Computed values

V3SiN (No. 63); r²SCAN; magnetization M: 0.0 μ_B/atom
Ag2PdBr4 (No. 12); r2SCAN+rVV10; mass density: 5.92 g cm⁻³; energy above the convex hull of competing phases: 34 meV/atom; atomisation energy per atom: 2.77 eV per atom
Cs4KCo2F12 (No. 123); r2SCAN+U; V/N: 19 Å3/atom
Ti7SnH2 (No. 225); r²SCAN; formation energy from the elements: -0.3 eV per atom
MgSn7 (No. 225); GGA-PBE; mass density: 6.52 g cm⁻³; energy above the convex hull of competing phases: 66 meV/atom; atomisation energy per atom: 2.93 eV per atom; DOS at the Fermi level: 0.54 per eV per atom
Rb2LiScSb2 (No. 49); HSE; calculated energy gap: 1.5 eV
Cs2NaNiO4 (P21/m); r2SCAN+rVV10; maximum atomic magnetic moment μ_max: 2.10 Bohr magnetons; saturation magnetisation μ_0M_s: 0.00 T; energy gain of the FM state over the most stable alternative spin configuration: -16 meV per magnetic atom
La2YAl3 (No. 194); r²SCAN; calculated energy gap: 0.0 eV
Li4CuZnO4 (Pmm2); r²SCAN; formation energy from the elements: -1.7 eV per atom
Ca2Ni3O6 (No. 12); r2SCAN+U; mass density: 4.80 g cm⁻³; energy above the convex hull of competing phases: 85 meV/atom
SrNb2O6 (No. 176); HSE; calculated Eg (direct): 5.42 eV [lab value: SrNb2O6 (P21/c): band gap 4.18 eV (powder, UV-vis diffuse reflectance absorption edge)]
Cs2HfBr4F2 (I4/mmm); r2SCAN+rVV10; magnetization M: 0.0 μ_B/atom